Calculated properties

wurtz-stannite AgCd<sub>2</sub>GaS<sub>4</sub> by r²SCANh → computed smallest direct band-gap energy E<sub>g</sub>,dir 2.24 eV, computed band gap including spin-orbit coupling 2.23 eV, ρ<sub>calc</sub> 4.70 g/cc, energy relative to competing phases -1 meV atom⁻¹ [experimental value: band gap 2.15 eV (300 K), optical gap 2.15 eV (orthorhombic, 300 K), density 4.726 g/cm³ (orthorhombic, X-ray density)]
Bi<sub>2</sub>MgTe<sub>4</sub> in R-3m, no. 166 by HSE → computed smallest direct band-gap energy E<sub>g</sub>,dir 1.19 eV, computed band gap including spin-orbit coupling 0.13 eV